Task: estimate the CHGNet 0.3.0 (machine-learned potential) result for rocksalt lead telluride (uniaxial [001] strain of +1.2%) (remark: without LO-TO splitting).
Answer: highest zone-center phonon frequency 25 cm-1
Experimentally, unstrained PbTe (rock salt, Fm-3m) has a highest zone-centre phonon of 18 cm⁻¹ (5 K, optical spectroscopy).

Task: estimate the PBE result for SnSi2CGe2 (Imm2, #44) (+2.4% isotropic strain within the (100) plane).
Answer: density of states within about 0.2 eV of the Fermi level 0.032 states/eV per atom, energy relative to the unstrained cell 13.86 meV/atom and mean in-plane stress, positive in tension 4.601 GPa

Task: estimate the PBEsol result for a two-dimensional structure of B2PN (biaxially strained in plane by -1.5%).
Answer: electron affinity 3.16 eV

Q: What does Stillinger-Weber (force field) give for CdHg2ZnTe4 (Pmm2, #25) (uniaxial [001] strain of +1.2%)?
A: The volume is 32.5 Å³/atom.

Task: estimate the PBE result for CrMn22B3C3 (R3m).
Answer: net magnetic moment 0.51 μB/atom

Task: estimate the PET-MAD-S 1.6 (machine-learned potential) result for Cu6Sn5 (C2/c, #15) (-1% isotropic strain within the (001) plane).
Answer: volume 17.5 Å³/atom
As measured, unstrained Cu6Sn5 (C2/c) has a volume of 17.78 Å³/atom (diffraction).

Task: estimate the AM05 result for IrCo (R-3m) (-0.8% uniaxial strain along [11-20]) (remark: not the ground state).
Answer: density of states within about 0.2 eV of the Fermi level 1.378 states/eV per atom, mean Fermi velocity 3.984 10⁵ m/s, spin polarisation near the Fermi level -4.53 %, largest spin moment on one atom 1.286 μB, energy relative to the unstrained cell 1.289 meV/atom and uniaxial stress, positive in tension -4.141 GPa

Q: What does LAK give for SrPbF4 (P4/nmm, #129) (remark: doubtful: it includes the strain energy of another functional's geometry)?
A: The formation energy is -3.46 eV/atom.

Q: What does MACE-MPA-0 (machine-learned potential) give for SnGe2SiO8 (Pmmn, #59)?
A: The volume is 10.0 Å³/atom.

Q: What does GFN1-xTB (tight binding) give for NbWMo2S8 (Cm, #8) (at 6 GPa)?
A: The volume is 15.7 Å³/atom.

Task: estimate the WC result for GeSi3O8 (C2) (+1.6% biaxial strain in the (001) plane, other dimensions held).
Answer: mean electron effective mass 0.69 m_e

Task: estimate the MACE-MPA-0+D3(BJ) (machine-learned potential) result for Zn5C2Te (P-62m, #189) (-2% isotropic strain within the (0001) plane).
Answer: volume 16.1 Å³/atom

Task: estimate the PBE result for TlInBi2F8 (Cm, #8) (uniaxial [100] strain of +0.5%).
Answer: longest distance from F to its first shell of neighbours 2.474 Å and mean transverse strain -0.144 %

Q: What does PBEsol give for NaLiAl2S4 (C2221, #20)?
A: The lowest optical phonon at the zone centre (negative if imaginary) is 37.01 cm⁻¹.

Q: What does r²SCAN+D3(BJ) give for aluminum nitride (AlN) (F-43m, #216)?
A: The volume is 10.4 Å³/atom.
Experimentally, AlN (P63mc) has a volume of 10.43 Å³/atom (diffraction).

Q: What does optB86b-vdW give for ThTc2Si2 (I4/mmm, #139)?
A: The calculated band gap is 0.00 eV.

Task: estimate the PET-OMat-S (machine-learned potential) result for EuGa4 (I4/mmm, #139) (+4.5% isotropic strain within the (001) plane).
Answer: energy relative to the unstrained cell 19.67 meV/atom and mean in-plane stress, positive in tension 2.996 GPa

Q: What does PBE give for Be12Ta (I4/mmm, #139)?
A: The density of states within about 0.4 eV of the Fermi level is 0.180 states/eV per atom.

Q: What does rev-vdW-DF2 give for NbSbBr (P-6m2, #187) (+1% isotropic strain within the (0001) plane)?
A: The strain normal to the (0001) plane is -0.743 %.

Task: estimate the PBEsol result for CdSnS2 (P4/mmm, #123).
Answer: formation energy -0.48 eV/atom

Task: estimate the r2SCAN result for K3NiO3 (C2/m, #12).
Answer: net magnetic moment 0.00 μB/atom

Task: estimate the r²SCAN+rVV10 result for Co2HfWO8 (Amm2, #38) (remark: not the ground state).
Answer: mean electron effective mass 3.10 m_e

Q: What does r2SCAN give for ordered Ta0.5Nb0.5N (P-6m2, #187) (uniaxial [11-20] strain of +4.5%)?
A: The density of states within about 0.2 eV of the Fermi level is 0.055 states/eV per atom, the energy relative to the unstrained cell is 35.03 meV/atom and the uniaxial stress, positive in tension is 22.29 GPa.

Task: estimate the PBE+D3(BJ) result for ruthenium disulfide (RuS2) (P63/mmc, #194).
Answer: density 5.341 g/cm³, mean distance to the nearest neighbour 2.365 Å, lattice constant a 3.275 Å, lattice constant c 11.06 Å and shortest distance from Ru to another atom 2.365 Å
Experiment gives RuS2 (laurite, Pa-3) a density of 6.248 g/cm³ (X-ray density).